DFT results

compound; symmetry; case; theory; remark; result; experiment
Pd7Ga; Fm-3m, No. 225; -; r2SCAN+SOC; -; electronic DOS in a window of about ±0.2 eV centered on the Fermi energy 1.267 states/eV per atom; -
YMgAl; Imma, No. 74; using the CaMgAl cell parameters; r2SCAN; -; "electron-phonon coupling constant λ 0.415; electron mean free path (EMFP) at room temperature 4.978 nm"; -
SnSi6C; Pm, No. 6; biaxial ε_∥ = -1.5%, (100) plane; PBEsol; -; volume per atom 17.9 Å^3/atom; -
K2AuBrCl3; Amm2, No. 38; -; HSE06; -; "G_VRH 6.32 GPa; Hill-averaged Young's modulus 16.12 GPa; maximum phonon frequency at Γ (simulation cell) 264.9 cm^-1; alloy formation enthalpy from the P4/mmm parent compounds K2AuBr4 and K2AuCl4 -0.214 meV/atom; Poisson's ratio ν_H in the Hill approximation 0.275; longitudinal sound velocity v_l (polycrystalline) 2.434 km s⁻¹"; -
In2Ga2PSb3; Cm, No. 8; -; PBEsol; -; "G_VRH 27.68 GPa; Hill-averaged Young's modulus 70.49 GPa; Poisson's ratio ν_H in the Hill approximation 0.273; Vickers hardness (empirical model) 4.180 GPa; longitudinal sound velocity v_l (polycrystalline) 4.030 km s⁻¹; transverse sound velocity v_t of the polycrystalline aggregate 2.251 km s⁻¹"; -
rutile SnO2; P42/mnm; +1.6% uniaxial strain along [110], other dimensions held; AM05; without LO-TO splitting; maximum zone-center phonon frequency (no LO-TO splitting) 712 cm^-1; unstrained SnO2 (rutile (cassiterite), P42/mnm): highest zone-centre phonon = 773 cm⁻¹ (Raman)
Al4PAs3; Pmm2; -3% uniaxial strain along [001]; SOGGA11-X; -; theoretical electronic band gap 3.61 eV; -
Nb3CoMo4; P4/mmm, No. 123; -; PBEsol; -; "electronic DOS in a window of about ±0.2 eV centered on the Fermi energy 0.895 states/eV per atom; degree of spin polarisation around E_F -13.87 %; G_VRH 80.84 GPa; Hill-averaged Young's modulus 217.2 GPa; single-crystal elastic constant C11 369.9 GPa; single-crystal elastic constant C12 172.6 GPa"; -
Cu2SnSb; R3m; -; r2SCAN; -; "basal-plane resistivity scaling figure of merit (ρ_0λ) 10.14 10⁻¹⁶ Ω m²; ρλ product along [001] 8.494 10⁻¹⁶ Ω m²"; -
MgCrO4; Cmcm, No. 63; -; r2SCAN; -; volume per atom 12.1 Å^3/atom; volume = 11.78 Å³/atom (diffraction)
Ti2NbRh3; P4/mmm, No. 123; -; HSE06; -; electronic DOS in a window of about ±0.2 eV centered on the Fermi energy 0.697 states/eV per atom; -
Sc2SiGeO7; Cm, No. 8; biaxial ε_∥ = -2.25%, (001) plane; PBEsol; without LO-TO splitting; maximum zone-center phonon frequency (no LO-TO splitting) 1080 cm^-1; -
LaTeF; P6_3/mmc, No. 194; -; r2SCAN; -; "lowest optical phonon frequency at Γ (imaginary shown as negative) 74.75 cm^-1; mean κ_lat (T = 300 K) 4.785 W/(m K); 300 K lattice thermal conductivity (LTC) transverse to the c axis 4.396 W/(m K); κ_ph ∥ c at room temperature 5.564 W/(m K); directionally averaged lattice thermal conductivity at room temperature without isotope scattering 4.904 W/(m K)"; -
YPt6B2; P6/mmm, No. 191; -; optB86b-vdW; -; volume per atom 16.4 Å^3/atom; -
Sn3C; R-3m, No. 166; -; HSEsol; -; theoretical electronic band gap 0.00 eV; -
W3Ti; Pmm2, No. 25; -; LDA; doubtful; electronic DOS in a window of about ±0.2 eV centered on the Fermi energy 0.904 states/eV per atom; -
ordered Ga0.5Al0.5P; P-4m2, No. 115; under 1.5 GPa; r2SCAN; -; "lowest optical phonon frequency at Γ (imaginary shown as negative) 129.2 cm^-1; mean κ_lat (T = 300 K) 56.88 W/(m K); 300 K lattice thermal conductivity (LTC) transverse to the c axis 60.93 W/(m K); κ_ph ∥ c at room temperature 48.78 W/(m K); directionally averaged lattice thermal conductivity at room temperature without isotope scattering 58.55 W/(m K)"; -
RbKCd2As2; P4mm, No. 99; -; r2SCAN; -; "unit-cell edge length a 4.604 Å; lattice parameter c 8.126 Å; volumetric mass density 4.813 g/cm³; average nearest-neighbor distance ⟨d_NN⟩ 3.032 Å"; -
Mg2Pb3S3Se2; R-3m, No. 166; -; r2SCAN; -; lowest optical phonon frequency at Γ (imaginary shown as negative) 34.15 cm^-1; -
LaCu2Al; R-3m, No. 166; -; HSE06; -; "single-crystal elastic constant C13 51.10 GPa; single-crystal elastic constant C33 75.95 GPa; single-crystal elastic constant C44 22.71 GPa; Poisson's ratio ν_H in the Hill approximation 0.313; longitudinal sound velocity v_l (polycrystalline) 4.262 km s⁻¹; transverse sound velocity v_t of the polycrystalline aggregate 2.223 km s⁻¹"; -
rhombohedral BaTiO3; -; -; HISS; -; theoretical direct gap E_g,dir 5.150 eV; BaTiO3 (tetragonal, P4mm): smallest direct gap = 3.05 eV (single crystal, 298 K, from k^2 extrapolation, optical absorption edge)
rutile VO2; P4_2/mnm, No. 136; biaxial ε_∥ = +0.75%, (110) plane; rev-vdW-DF2; -; "electronic DOS in a window of about ±0.2 eV centered on the Fermi energy 0.538 states/eV per atom; degree of spin polarisation around E_F 93.28 %; largest atomic spin magnetic moment 1.051 μ_B"; -
Nb2W3C2N3; P-6m2, No. 187; -; HSE06; -; theoretical electronic band gap 0.00 eV; -
BaTl2Te4; P4/nbm; -; r2SCAN+D3(BJ)-ATM; -; formation enthalpy -0.71 eV atom⁻¹; -
Ga4BP4Sb; R3m, No. 160; under 12 GPa; rev-vdW-DF2; -; electronic DOS in a window of about ±0.2 eV centered on the Fermi energy 0.114 states/eV per atom; -
LaAuSn; P63mc; -; HSE06; without LO-TO splitting; maximum zone-center phonon frequency (no LO-TO splitting) 155 cm^-1; -
LaZnGa3; I4mm, No. 107; -; HSE06; -; theoretical electronic band gap 0.00 eV; -
CaLaZr2O6; R32; on the lattice of CaLaTi2O6; WC; -; electronic DOS in a window of about ±0.2 eV centered on the Fermi energy 0.361 states/eV per atom; -
La3FeSb; P4mm, No. 99; -; SCAN; -; electronic DOS in a window of about ±0.2 eV centered on the Fermi energy 0.746 states/eV per atom; -
InGaAl2N4; P3m1, No. 156; -; PET-MAD-S 1.6 (machine-learned potential); -; formation enthalpy -0.94 eV atom⁻¹; -
Cs4KF5; I4; -; HSE06; -; theoretical direct gap E_g,dir 7.429 eV; -
HfNb2TaC4; Pmmm, No. 47; using the TiNb2TaC4 cell parameters; r2SCAN+D3(BJ)-ATM; -; electronic DOS in a window of about ±0.2 eV centered on the Fermi energy 0.322 states/eV per atom; -